Simulation summary

When a 2D sheet of WReS3Te (P2_1/m, No. 11) (3-layer slab) is calculated with r2SCAN, the density of states within about 0.2 eV of the Fermi level is 0.393 states/eV per atom. When a (010)-oriented surface of barium calcium fluoride (BaCa2F6) (Immm, No. 71) (film 11.7 angstroms in thickness) is calculated with PBE+D3, the electron affinity is 1.88 eV. When a slab cut parallel to the (001) plane of Al (around 10 angstroms thick, outermost aluminum swapped out for indium) is calculated with LDA (remark: doubtful), the work function is 4.09 eV. When scandium manganese aluminum carbide (Sc2MnAlC) (P4/mmm, No. 123) is calculated with MACE-MPA-0 (machine-learned potential), the volume is 15.4 Å³/atom. When cobalt nickel aluminum silicide (CoNi4Al3Si2) (Amm2, No. 38) is calculated with PBEsol, the magnetic moment is 0.03 μB/atom. We ran LDA on the (0001) surface of hcp Ni (P63/mmc) (6.1 Å film) and found that its magnetic moment is 0.59 μB/atom. When gallium aluminum oxide (GaAlO3) (R-3, No. 148) is calculated with HSE06@PBE, the computed band gap is 5.87 eV. Measurements on GaAlO3 (alloy, R-3c) find a band gap of 6.45 eV (film, XPS energy-loss onset). When Al2AsSb (P3m1, No. 156) is calculated with PBE, the hole mass (harmonic mean over directions) is 0.225 m_e.